Computed values

In the lab, O3 V2 (R-3c) shows a volume of 9.86 Å³/atom (diffraction). r2SCAN+U predicts that O3 V2 [Pna2₁] has a volume of 11 Å³/atom.
r2SCAN meta-GGA predicts that Al1 B4 Be4 In3 S16 [P4̄] has a volume of 18 Å³/atom.
r2SCAN meta-GGA predicts that I1 N1 Si1 [Pca2₁] has a volume of 22 Å³/atom.
r2SCAN meta-GGA predicts that Ge4 Sn5 [P3̄] has a volume of 30 Å³/atom.
r2SCAN meta-GGA gives Cs1 Na1 O8 Rb2 Ru2 [P3̄m1] a volume of 19 Å³/atom.
r2SCAN meta-GGA gives Al1 Ge3 N5 [P6₃/m] a volume of 12 Å³/atom.
r2SCAN+rVV10 gives Ir2 O7 Ti1 [Cmmm] a volume of 12 Å³/atom.
r2SCAN meta-GGA predicts that Cl1 F4 K1 Rb2 Se1 Zr1 [P4mm] has a volume of 26 Å³/atom.
Measurements on B2 Mg1 O6 Sn1 (R-3) find a volume of 9.55 Å³/atom (diffraction). r2SCAN meta-GGA gives B2 Mg1 O6 Sn1 [R3̄] a volume of 10 Å³/atom.
r2SCAN meta-GGA gives Ir2 Mg1 Mn4 Pt5 [P4/mmm] a volume of 15 Å³/atom.
r2SCAN meta-GGA gives B1 Mn3 [Cmcm] a volume of 11 Å³/atom.
r2SCAN meta-GGA predicts that Mg2 N4 Si1 Zn2 [Pbca] has a volume of 12 Å³/atom.